crystal; space group; case; method; result; experimental value
Mg2FeGaMo2O8; Pmma; -; r²SCAN+U; "largest atomic magnetic moment 3.77 μ_B; magnetization 0.00 T; energetic preference for ferromagnetism over the lowest-lying alternative ordering -174.8 meV per magnetic atom"; -
Fe2HfSe4 (iron hafnium selenide); C2/m; -; r²SCAN+rVV10; "largest atomic magnetic moment 3.14 μ_B; magnetization 0.00 T; modulus of the electron spin polarization P(E_F) 0.00 %; energetic preference for ferromagnetism over the lowest-lying alternative ordering -137 meV per magnetic atom"; -
LiMgGe3N5; Cc; NM calculation; DFT-r2SCAN; "mass density 4.72 g/cm^3; cohesion energy 4.42 eV per atom"; -
TlNiInI6 (thallium nickel indium iodide); P-1; -; r²SCAN+U; "mass density 4.67 g/cm^3; ΔE vs. competing phases 17 meV per atom"; -
yttrium metaborate; I-42d; -; r²SCAN+rVV10; average volume per atom 9.5 Å^3/atom; -
copper manganite; P-1; -; r²SCAN+U; average volume per atom 10.9 Å^3/atom; CuMn2O4 (Fd-3m): volume = 10.25 Å³/atom (diffraction)
TaOsIr intermetallic; Pnma; -; DFT-r2SCAN; "mass density 20.42 g/cm^3; ΔE vs. competing phases 61 meV per atom; cohesion energy 8.20 eV per atom; DOS at E_F 0.63 per eV per atom"; -
LiTiVO4 (lithium titanium vanadium oxide); Cmcm; -; DFT-r2SCAN; ΔE_f -2.81 eV per atom; -
Nb3VN4 (niobium vanadium nitride); P6_3/mmc; (0001)-oriented surface; DFT-r2SCAN; γ_surf 2.49 J/m^2; -
MgIn intermetallic; I4_1/a; (130)-oriented surface; DFT-r2SCAN; workfunction 3.95 eV; -
Li2CuVO4 (lithium copper vanadium oxide); I-42m; -; r²SCAN+U; magnetization M 0.00 μB/atom; -
CuSnSbS4; P4122; -; r²SCAN+rVV10; average volume per atom 21.5 Å^3/atom; -